* Cu5MgO8 (I-4m2, tetragonal): r2SCAN+U formation energy per atom -0.92 eV atom⁻¹
* MnFe (Pm-3m): r2SCAN largest atom-resolved magnetic moment 3.26 μ_B, μ_0M_s 0.00 T, Fermi-level spin polarization magnitude 0.00 %, energy of the lowest non-ferromagnetic order relative to the ferromagnetic state -123 meV per magnetic atom
* (11-20) TiSnCl6 surface (R-3, rhombohedral): r2SCAN+rVV10 (remark: perhaps lowered by a distortion) surface energy 0.19 J m-2
* K2MnV2O7 (P-42_1m, tetragonal), temperature: 300: Boltzmann equation in the hybrid HSE06 avg. phonon linewidth/frequency (300 K, BTE, HSE06) 9.05 %
* Cu3In (Pm-3m): r2SCAN+rVV10 formation energy per atom 0.01 eV atom⁻¹
* ZrNi2Be3 (P6/mmm, hexagonal): r2SCAN+rVV10 shear modulus of elasticity 89 GPa, E 226 GPa
* HfNb5Mo6 (P-3m1, trigonal): r2SCAN volume per atom 16.9 Å3/atom
* chalcopyrite AgInTe2, temperature: 300: HSE06 lattice thermal conductivity along the most conductive direction at 300 K from the Boltzmann transport equation with HSE06 2.40 W m-1 K-1, κL,avg (300 K, isotopically pure, BTE, HSE06) 2.34 W m-1 K-1, relative weight of the four-phonon channel in the scattering of phonons that carry heat, from HSE06-based Boltzmann transport at 300 K 26.0 %, HSE06 BTE mean free path Λ50 at 50% thermal conductivity accumulation at 300 K 181.6 nm, κL along a at 300 K (HSE06, BTE) 2.31 W m-1 K-1, lattice thermal conductivity κb at 300 K from HSE06 BTE calculations 2.31 W m-1 K-1; vs observed: thermal conductivity 0.015 W/(cm K) (chalcopyrite)
* MgZn2-type DyRe2: PBEsol resistivity of a square wire of width 8 nm at 300 K 53.2 μΩ-cm
* LiCoO2 (Fd-3m, cubic), temperature: 300: Boltzmann equation in r2SCAN directionally averaged lattice thermal conductivity κL at 300 K from the r2SCAN phonon BTE 17.36 W m-1 K-1, smallest principal value of the lattice thermal conductivity tensor at 300 K calculated with the r²SCAN functional 17.4 W m-1 K-1, ratio of κL in the most conductive direction to that in the least conductive at 300 K (Boltzmann transport, r²SCAN) 1.00, mean phonon Γ/ω at 300 K (r2SCAN BTE) 1.30 %, ratio of coherence conductivity κc to total lattice thermal conductivity κL at 300 K (BTE with the r2SCAN functional) 3.00 %; vs observed: LiCoO2 (R-3m): thermal conductivity 4 W/(m K) (polycrystal, 280 K, steady-state)
* HfZr2N4 (I-42d, tetragonal): r2SCAN calculated VBM–CBM gap 1.06 eV
* Mg2InB2 (P63/mmc): r2SCAN compression modulus 89 GPa